* CoNiGeSi [P21]: SevenNet-l3i5 (machine-learned potential) shear modulus (VRH average) 47.43 GPa, aggregate Young's modulus Y (VRH) 130.7 GPa, Hill-averaged Poisson ratio 0.378, longitudinal wave speed cL in a polycrystal 5.649 km s⁻¹, transverse elastic wave velocity in the polycrystal 2.504 km s⁻¹, Debye temperature (elastic) 367.6 K
* rhombohedral PtPd2Bi3(11-20) slab [R-3c, #167], 11.2 Å thick: DFT-PBEsol (remark: doubtful) DOS within ~0.2 eV of EF 0.678 states/eV per atom
* trigonal ZnS (zinc sulfide) [P3m1, #156], substitutional chlorine on the sulfur site (Cl_S) (site 8 of 8), dopant: Cl, 12.5%: HSE03 (remark: doubtful) total magnetic moment per cell 0.125 μB, maximum site-projected spin moment 0.048 μB
* CaC2-type lutetium dicarbide(100) slab [I4/mmm, #139], 5.3 Å thick: DFT-PBEsol electron work function 3.53 eV
* β-Ge3N4 [P63/m], neutral N vacancy (site 1 of 2), 28-atom cell: HSE03 calculated largest Eg near the Fermi energy 1.084 eV, calculated highest occupied to lowest unoccupied eigenvalue gap 0.000 eV
* θ-Al2O3 [C2/m], (001) surface, 22.0 Å film: PBEsol+D3 E_vac − E_CBM 3.95 eV; vs measured: Al2O3 (phase not stated): electron affinity = 1 eV
* NaCl-type tin antimonide(001) slab, 15.2 Å thick: DFT-PBEsol surface energy 0.38 J/m²
* tetragonal rutile tin dioxide(100) slab, 7.2 Å thick: DFT-PBEsol ionisation energy 8.00 eV; vs measured: SnO2 (rutile, P42/mnm): ionisation energy = 8.5 eV
* O3-type sodium chromium disulfide, substitutional bromine on the sulfur site (Br_S), substituted fraction x = 1/14: PBE+U total magnetic moment per cell 22 μB, maximum site-projected spin moment 3.441 μB
* tetragonal YFe4Al8 [I4/mmm, #139]: DFT-PBEsol a 8.634 Å, lattice constant c 4.983 Å; vs measured: a = 8.72, c = 5.04 Å (CeMn4Al8 type (ordered ThMn12), X-ray diffraction)
* monoclinic HfGeSi4N8 [Pm, #6]: GFN1-xTB (tight binding) shear modulus (VRH average) 41.26 GPa, aggregate Young's modulus Y (VRH) 111.6 GPa, highest Γ-point phonon frequency of the simulation cell 983.4 cm⁻¹, Hill-averaged Poisson ratio 0.352, longitudinal wave speed cL in a polycrystal 6.251 km s⁻¹, transverse elastic wave velocity in the polycrystal 2.985 km s⁻¹
* rhombohedral Li2ClI(11-20) slab [R-3m, #166], 6.0 Å thick: DFT-PBE average nearest-neighbour interatomic distance 2.584 Å, slab thickness between the outermost nuclei 4.440 Å, min. internuclear distance 2.417 Å
* orthorhombic MgZr2O5(001) slab [Cmcm, #63], 15.6 Å thick: DFT-PBE (remark: doubtful: it includes the strain energy of another functional's geometry) surface energy 1.43 J/m²
* cubic ZnCd3O4 [Pm-3m, #221]: DFT-r2SCAN incompressibility 156 GPa
* wurtzite zinc telluride: HSEsol calculated direct band gap 1.928 eV; vs measured: ZnTe (P63mc): band gap = 2.3 eV (nanostructure, micro-photoluminescence of single nanowires at room temperature)
* monoclinic Ni2Cl3Br [C2/m, #12], atomically thin sheet, N = 2 layers: DFT (LDA) magnetic moment per atom 0.67 Bohr magnetons per atom